Simulation summary

In the lab, AsLi (monoclinic, P21/c) shows a density of 3.77 g/cm³ (X-ray). We ran DFT (PBE) on AsLi (P4/mmm) and found that its density is 4.167 g cm⁻³, its mean nearest-neighbor separation is 2.842 Å, its cell length a is 2.842 Å, its cell length c is 4.040 Å and its mean distance between the arsenic site and the 12 closest atoms is 2.847 Å.

When W2GeSi3 (Cm) (+1% uniaxial strain along [001]) is calculated with r2SCAN meta-GGA, the cell length a is 8.535 Å, the b-axis lattice constant is 3.233 Å, the cell length c is 6.552 Å, the density is 10.43 g cm⁻³, the mean nearest-neighbor separation is 2.598 Å and the distance from silicon to the closest atom in its first coordination shell is 2.579 Å.

When Cd$_{2}$GeO$_{6}$Si (R3) is calculated with HSE06@PBE, the calculated energy band gap is 3.7 eV.

When Cd$_{4}$S$_{3}$Se (Pmm2) (-0.8% biaxial strain in the (001) plane) is calculated with DFT (PBE), the lowest Γ-point phonon frequency excluding acoustic modes (imaginary reported as negative) is 40.62 cm⁻¹.

As measured, unstrained GdScO3 (Pnma) has a volume of 12.47 Å³/atom (diffraction). We ran DFT (PBEsol) on GdScO3 (Pnma) (-0.8% uniaxial strain along [010]) and found that its volume per atom is 12 Å³/atom.

When a two-dimensional (2D) nanosheet of OPb (+1.5% uniaxial strain in its plane, at right angles to a shortest lattice vector) is calculated with HSE06 hybrid DFT, the calculated energy band gap is 3.4 eV.

Experimentally, LaOF (R-3m) has a volume of 15.96 Å³/atom (diffraction). When rhombohedral LaOF (R-3m) is calculated with BLYP, the volume per atom is 17 Å³/atom.

When Mg$_{4}$O$_{8}$SnZr (P2/m) is calculated with DFT (PBEsol), the ε(0) is 14.

We ran WC on CSi$_{7}$ (C2/m) and found that its electronic DOS in a window of about ±0.4 eV centered on the Fermi energy is 0.089 states/eV per atom.

We ran DFT (PBEsol) on K$_{3}$NbO$_{8}$ (I-42m) (+1% biaxial strain in the (110) plane) and found that its electron effective mass is 2.20 mₑ.

When BiCuMn$_{2}$Te$_{4}$ (Cm) is calculated with DFT (PBE), the net spin moment is 1.2 μ_B/atom.

When B$_{6}$N$_{5}$P (P-62m) (at 1.5 GPa) is calculated with rev-vdW-DF2, the cell length a is 4.562 Å, the cell length c is 6.399 Å, the density is 2.388 g cm⁻³, the mean nearest-neighbor separation is 1.496 Å, the distance from nitrogen to the closest atom in its first coordination shell is 1.421 Å and the longest N bond length in the first coordination shell is 1.523 Å.

We ran PBE+U on Mn3Sb4O6F6 (I-43m) and found that its volume per atom is 16 Å³/atom.

When Ba$_{2}$O$_{6}$SbSc (P4/mmm) is calculated with DFT (PBE) (remark: doubtful), the directionally averaged hole effective mass (harmonic mean) is 1.645 mₑ.

We ran PET-OMat-S (machine-learned potential) on As$_{2}$Pd (C2/c) and found that its shear modulus (VRH average) is 33.31 GPa, its Young's modulus (Voigt–Reuss–Hill average) is 87.08 GPa, its Poisson's ratio from the Hill-averaged bulk and shear moduli is 0.307, its polycrystalline longitudinal sound velocity is 4.162 km s⁻¹, its transverse wave speed c$_{T}$ in a polycrystalline solid is 2.197 km s⁻¹ and its Debye temperature derived from elastic moduli is 266.9 K.

We ran HSE06@PBE on Ga$_{3}$InTe$_{4}$ (P3m1) (+1% uniaxial strain along [1-100]) and found that its calculated energy band gap is 0.6 eV.